DFT results

According to PBE0, Sn2GeSiO8 (Cmm2) has a calculated smallest direct gap of 4.092 eV.
At the WC level, RbNaCO3 (P3m1) (-0.5% uniaxial deformation along [0001]) shows a calculated smallest direct gap of 3.146 eV.
According to GW (G0W0@PBE), Pb2ZrTiO6 (lead zirconate titanate 50/50) (Imm2) has a calculated smallest direct gap of 4.220 eV.
In the lab, SiO2 (P42/mnm) shows an optical gap of 8.75 eV (single crystal, 290 K, optical absorption threshold). According to PBE0@PBE, SiO2 (silicon(IV) oxide) (C2/c) has a calculated smallest direct gap of 8.291 eV.
According to PBE+D3, LiBiO2 (P4mm) has a calculated smallest direct gap of 1.698 eV.
According to r²SCAN, LiCdPO4 (I-4) has a calculated smallest direct gap of 4.263 eV.
Experiment gives unstrained BAs (F-43m) a smallest direct gap of 4.12 eV (298 K, ellipsometry). At the PBE0@PBE level, BAs (boron monoarsenide) (P63mc) (cell parameters taken from BP) shows a calculated smallest direct gap of 4.202 eV.
In the lab, BaSe (Fm-3m) shows a smallest direct gap of 3.66 eV (NaCl structure, 2 K, at X). According to HSE06+D3(BJ), rock-salt BaSe (Fm-3m) has a calculated smallest direct gap of 3.123 eV.
According to GGA-PBEsol, SrAl2ZrO6 (R32) (at 4 GPa) has a calculated smallest direct gap of 3.617 eV.
Measurements on ScNbO4 (monoclinic wolframite-type, P2/c) at ambient pressure find a band gap of 4.8 eV (powder, UV-vis diffuse reflectance). At the GGA-PBE level, ScNbO4 (P-4m2) (at 4 GPa) shows a calculated smallest direct gap of 2.185 eV.
According to HSE, Hf3ZrSe8 (C2/m) (+2% (100) biaxial strain, out-of-plane dimension fixed) has a calculated smallest direct gap of 1.370 eV.
At the HSE06@PBE level, a 2D sheet of AlCl3 (aluminum trichloride) (strained +1% along both in-plane axes) shows a calculated smallest direct gap of 7.113 eV.